BaAg2AlF8 (space group P-1)
functional: r2SCAN shifted to the HSE06 gap
computed absorption edge offset above Eg: 0.03 eV
absorption threshold for vertical transitions at α = 10 μm⁻¹: 0.96 eV
α at 589 nm (direct transitions only): 1.9 per μm
theoretical maximum power conversion efficiency of a 0.5 μm thick solar cell from direct absorption: 25.1 %

tetragonal Ba2MnF6 (barium manganese fluoride) (space group No. 139)
functional: r2SCAN+U
hull distance: 23 meV atom⁻¹
mass density: 5.18 g/cm³

monoclinic GdRuO4 (gadolinium ruthenium oxide) (space group No. 15)
functional: r2SCAN
band-gap shift per unit pressure: -9.1 meV/GPa
computed band gap volume deformation potential: 1.45 eV
computed volume deformation potential of the minimum direct band gap: 1.30 eV
relative change in magnetic moment per unit volumetric strain, (dM/M)/(dV/V): 0.07
incompressibility K: 160 GPa

tetragonal SrCoB (strontium cobalt boride) (space group No. 129)
functional: r2SCAN+rVV10
absorption cross section per unit volume of a small sphere in water from 400 to 700 nm: 26 μm²/μm³
absorption cross section per unit volume of a small sphere in water from 700 to 1350 nm: 12 μm²/μm³

orthorhombic BaGdCuTe3 (barium gadolinium copper telluride) (space group No. 63)
functional: r2SCAN+rVV10
band-gap shift per unit pressure: -48.7 meV/GPa
computed band gap volume deformation potential: 1.99 eV
computed volume deformation potential of the minimum direct band gap: 0.81 eV
relative change in magnetic moment per unit volumetric strain, (dM/M)/(dV/V): 0.01
incompressibility K: 40.8 GPa

CuIn2PS2 (space group I-4m2)
functional: r2SCAN
V/N: 22.7 A^3/atom

tetragonal ordered SrIn3.5Ga0.5 (space group No. 115)
functional: r2SCAN
imaginary part of the dielectric constant due to interband transitions at 3 eV: 15
imaginary part of the dielectric constant due to interband transitions at 5 eV: 3.6

tetragonal Ce4ThO10 (cerium thorium oxide) (space group No. 87)
functional: r2SCAN shifted to the HSE06 gap
absorption threshold for vertical transitions at α = 1 μm⁻¹: 3.59 eV
computed absorption edge offset above Eg: 0.07 eV
absorption threshold for vertical transitions at α = 10 μm⁻¹: 3.76 eV
α at 589 nm (direct transitions only): 0.00 per μm
theoretical maximum power conversion efficiency of a 0.5 μm thick solar cell from direct absorption: 0.9 %

orthorhombic La3Rh3Zn intermetallic (space group No. 63)
functional: r2SCAN
absorption cross section per unit volume of a small sphere in water from 400 to 700 nm: 14 μm²/μm³
absorption cross section per unit volume of a small sphere in water from 700 to 1350 nm: 5.3 μm²/μm³

MgSb2Se4 (space group C2/m)
functional: r2SCAN+rVV10
hull distance: 75 meV atom⁻¹
E_coh: 3.15 eV/atom
mass density: 5.34 g/cm³
DFT+SOC formation energy: -0.545 eV/atom

rhombohedral Co3NiAs12 (cobalt nickel arsenide) (space group No. 148)
functional: r2SCAN
shortest Co–As distance: 2.33 Å
shortest Ni–As distance: 2.37 Å

orthorhombic Fr3FeBr5 (francium iron bromide) (space group No. 72)
functional: r2SCAN+U+rVV10
net spin moment: 0.44 μB/atom

monoclinic La4In5Ge2 (lanthanum indium germanide) (space group No. 10)
functional: r2SCAN
energy width ΔE of the hyperbolic window: 0.00 eV
interband ε2 averaged over 800–2500 nm: 32

LaHS (space group P63/mmc)
functional: r2SCAN
average Bader volume of La: 19.9 Å3
average Bader volume of H: 8.1 Å3
average Bader volume of S: 26.5 Å3

rhombohedral BaZrBi2 intermetallic (space group No. 166)
functional: r2SCAN+rVV10
reflection dip wavelength λ_dip: 600 nm
reflectivity at the dip: 35 %

tetragonal Na2ReF6 (sodium rhenium fluoride) (space group No. 136)
functional: r2SCAN
magnitude of the Re spin magnetic moment with spin-orbit coupling: 1.46 Bohr magnetons
net spin moment with SOC: 2.95 μB per formula unit

rhombohedral TlReCl6 (thallium rhenium chloride) (space group No. 148)
functional: r2SCAN+rVV10
Re local moment: 1.25 Bohr magnetons

tetragonal K2FeGeTe4 (space group No. 121)
functional: r2SCAN+rVV10
opposite-spin valence band edge below the VBM: 0.32 eV
onset of opposite-spin states above the bottom of the conduction band: 0.25 eV

monoclinic SrMg3In9 intermetallic (space group No. 12)
functional: r2SCAN
V/N: 25.8 A^3/atom

skutterudite LaOs4Sb12
functional: r2SCAN
electric field gradient Vzz at La: 0.00 ×10²¹ V/m²
electric field gradient Vzz at Sb: -21.7 ×10²¹ V/m²
asymmetry parameter of the electric field gradient at Sb: 0.41
magnitude of the Sb quadrupole coupling constant: 285 MHz
Sb NQR frequency ν_NQR (highest line): 82.8 MHz
lab value: field gradient asymmetry 0.45 (for Sb, at 4.2 K, by nuclear quadrupole resonance, on a powder)

rhombohedral W2Be17 intermetallic (space group No. 166)
functional: r2SCAN
imaginary part of the dielectric constant due to interband transitions at 3 eV: 13
imaginary part of the dielectric constant due to interband transitions at 5 eV: 12

Sc6Sn2Sb (space group P-62m)
functional: r2SCAN
enthalpy of formation: -0.69 eV/atom

monoclinic Sc2Rh3Ga2 intermetallic (space group No. 12)
functional: r2SCAN
imaginary part of the dielectric constant due to interband transitions at 3 eV: 12
imaginary part of the dielectric constant due to interband transitions at 5 eV: 12

orthorhombic Ca2Ni2Ag intermetallic (space group No. 71)
functional: r2SCAN
bulk modulus K: 68 GPa

monoclinic Na2PbMnBr8 (sodium lead manganese bromide) (space group No. 10)
functional: r2SCAN+U+rVV10
shortest Mn–Br distance: 2.45 Å
shortest Pb–Br distance: 2.82 Å
shortest Na–Br distance: 2.89 Å

Dy5Au2Sb (space group I4/mcm)
functional: r2SCAN
absorption cross section per unit volume of a small sphere in water from 400 to 700 nm: 24 μm²/μm³
absorption cross section per unit volume of a small sphere in water from 700 to 1350 nm: 6.2 μm²/μm³

Pd3InSn2 (space group Cmcm)
functional: r2SCAN
average Bader volume of Pd: 20.1 Å3
average Bader volume of In: 19.4 Å3
average Bader volume of Sn: 20.6 Å3

orthorhombic C12H8Br2N4Ni (space group No. 58)
functional: r2SCAN+rVV10
net spin moment: 0.07 μB/atom

rhombohedral Cs6PbCl8 (cesium lead chloride) (space group No. 148)
functional: r2SCAN+rVV10
mh* (ab plane): 11 m_e

orthorhombic SrZn2GaSi (strontium zinc gallium silicide) (space group No. 44)
functional: r2SCAN
bulk modulus K: 64 GPa

tetragonal CaVSi4O10 (space group No. 130)
functional: r2SCAN+U
net spin moment: 0.00 μB/atom

orthorhombic ZrZnSb2 (zirconium zinc antimonide) (space group No. 38)
functional: r2SCAN
DOS at the Fermi level: 0.53 per eV per atom